Compound, Symmetry, Case, Method, Result, expt.
CdHgC2N4, R-3m, 2 + 2 superlattice, DFT-r2SCAN, computed energy band gap 1.56 eV, -
Cu₃Ru₃Ir₂, P6̄m2, 1 + 1 superlattice, PET-OMAD-S (machine-learned potential), formation energy 0.19 eV per atom, -
AuAg₂S₂, I4/mmm, -, WC, density of states N(E) averaged over approximately EF ± 0.4 eV 0.203 states/eV per atom, -
niobium disulphide, R3̄m, -, mTASK, computed energy band gap 0.00 eV, "NbS2 (P63/mmc): band gap 0 eV (a metal, no gap)"
Ti₂Nb₂MoCo₃, P4mm, 2 + 2 superlattice, PET-OMat-S (machine-learned potential), modulus of rigidity (Hill average) 50.50 GPa; VRH Young's modulus 137.8 GPa; frequency of the highest optical mode at Γ in the computed cell 300.6 cm^-1; Poisson's ratio (Hill) 0.364; polycrystalline longitudinal sound velocity 5.478 km/s; isotropic aggregate VS 2.534 km/s, -
ordered Ta₀.₅Nb₀.₅N, Pmm2, 2 + 2 superlattice, DFT-PBEsol, formation energy -1.37 eV per atom, -
MnFeNi4GaSi, P4/mmm, 1 + 1 superlattice, MACE-MPA-0 (machine-learned potential), formation energy -0.31 eV per atom, -
ordered Sc₀.₅In₀.₅N, P4̄2₁m, 2 + 2 superlattice, DFT-HSE06, lowest photon energy hν with α ≥ 10 μm⁻¹ 3.845 eV; reflectance at 589 nm 16.34 %; refractive index n (λ = 589 nm) 2.357; k at 589 nm 0.000; refractive index n (λ = 193 nm) 2.650; k at 193 nm 1.450, -
Ga₂AlBP₃Sb, P3m1, 1 + 1 superlattice, MACE-MPA-0 (machine-learned potential), "elastic constant C44 27.63 GPa; frequency of the highest optical mode at Γ in the computed cell 437.1 cm^-1; Poisson's ratio (Hill) 0.335; hardness (Vickers, empirical estimate) 4.242 GPa; polycrystalline longitudinal sound velocity 5.317 km/s; isotropic aggregate VS 2.647 km/s", -
Y6PdPtZn4, Pmmm, 1 + 1 superlattice, DFT-r2SCAN, formation energy -0.66 eV per atom, -
WCo₄Cu, F4̄3m, -, DFT (LDA), density of states N(E) averaged over approximately EF ± 0.4 eV 1.279 states/eV per atom, -
MgAlB₄, P6/mmm, 1 + 1 superlattice, DFT-HSE06, atomic volume 8.9 Å³/atom, -